Q: What does r2SCAN give for AgSc(SeO4)2 [R-3]?
A: The volume is 13.3 Å3/atom.

Task: estimate the r2SCAN result for Ba3Pd4Cu4 [No. 217].
Answer: volume 22.2 Å3/atom

Task: estimate the r²SCAN+rVV10 result for ScAlSe3 [No. 62].
Answer: volume 25.7 Å3/atom

Q: What does r²SCAN+rVV10 give for K2NiSe2 [No. 71]?
A: The volume is 25.0 Å3/atom.

Q: What does r2SCAN give for La4MgFe [No. 71]?
A: The volume is 31.4 Å3/atom.

Task: estimate the r2SCAN result for Cr4InGeC2 [No. 187].
Answer: volume 12.8 Å3/atom

Q: What does r2SCAN give for Ti3Pd4Sb4 [No. 121]?
A: The volume is 21.1 Å3/atom.

Task: estimate the r2SCAN result for Nd3Ga [No. 221].
Answer: volume 28.5 Å3/atom

Task: estimate the r²SCAN+rVV10 result for CsBr4Cl [I41/amd].
Answer: volume 37.0 Å3/atom

Q: What does r²SCAN+rVV10 give for Cu2(OH)3Cl [P21/m]?
A: The volume is 10.7 Å3/atom.
Experimentally, it has a volume of 10.92 Å³/atom (diffraction).

Q: What does r2SCAN give for La2Ir4ZnGa3 [No. 115]?
A: The volume is 18.8 Å3/atom.

Q: What does r²SCAN+rVV10 give for Y8CuAs3Te4 [No. 166]?
A: The volume is 26.6 Å3/atom.